Simulation summary

| Crystal | Symmetry | System | experiment | Method | Remark | Result |
|---|---|---|---|---|---|---|
| BaAu2HfSe4 | I222 | - | - | PBEsol | - | atomic volume 27.6 Å³ per atom |
| Ta₅VAg₂ | No. 115 | - | - | r2SCAN | - | magnetization M 0.27 μ_B/atom |
| MgLa₂TaO₆ | No. 148 | -3% equibiaxial strain in (112̄0) | - | r2SCAN-L | - | density of states within about 0.2 eV of the Fermi energy 0.381 states/eV per atom |
| NaLiNb₂S₄ | No. 164 | - | - | rVV10 | without LO-TO splitting | top zone-centre optical mode 409 cm⁻¹ |
| Li₃Sc₃Pd₂PtSi₃ | No. 44 | - | - | PBEsol | - | calculated E_g 0.83 eV |
| Pd5Ag | C2/m | - | - | r2SCAN | - | d_min(Pd–first shell) 2.760 Å; maximum first-shell Pd–neighbour separation r_max 2.814 Å |
| Hf₃Ir₅ | No. 55 | - | - | MVS | doubtful: the average over energy may be far from the value at the Fermi level itself, and can even change the other way | density of states within about 0.4 eV of the Fermi energy 0.332 states/eV per atom |
| Ba₂AlBiO₆ | No. 225 | - | - | B3PW91 | - | calculated direct band gap 1.661 eV |
| MnAu₆Ag₂ | No. 12 | - | - | HSE06 | doubtful: it includes the strain energy of another functional's geometry | enthalpy of formation -0.16 eV/atom |
| KBa₂O₆I | No. 148 | - | - | HSE06 | doubtful: the cell's symmetry or starting geometry may have kept it from a lower structure | calculated E_g 4.89 eV |
| Zr₆N | No. 162 | +1% uniaxial strain parallel to [112̄0] | - | r2SCAN | - | unit-cell edge length a 5.686 Å; length of lattice vector c 5.169 Å; density ρ 6.399 g cm⁻³; average nearest-neighbor distance 2.259 Å; d_min(Zr–first shell) 2.255 Å; maximum first-shell Zr–neighbour separation r_max 2.268 Å |
| mercurous iodide (HgI) | No. 139 | P = 2 GPa | HgI (tetragonal, I4/mmm) at ambient pressure: a = 4.92, c = 11.61 Å, density 7.7 g/cm³ (298 K) | HSE06+D3 | - | unit-cell edge length a 4.751 Å; length of lattice vector c 11.66 Å; density ρ 8.268 g cm⁻³; average nearest-neighbor distance 2.688 Å; d_min(Hg–first shell) 2.616 Å; maximum first-shell Hg–neighbour separation r_max 2.760 Å |
| C16H8F6O6S2 | P-1 | at 0.5 GPa | C16H8F6O6S2 (P-1) at ambient pressure: volume 11.34 Å³/atom (100 K, diffraction) | HSE06+D3 | - | atomic volume 10.9 Å³ per atom |
| Co₃Pd₅ | No. 123 | - | - | TASK | - | magnetization M 1.00 μ_B/atom |
| Ti₂Fe₂Rh₂InAl | No. 115 | - | - | r2SCAN | without LO-TO splitting | top zone-centre optical mode 370 cm⁻¹ |
| Zn₃InBiSe₆ | No. 146 | in the Zn₃TlInSe₆ lattice | - | B3PW91 | - | calculated direct band gap 2.861 eV |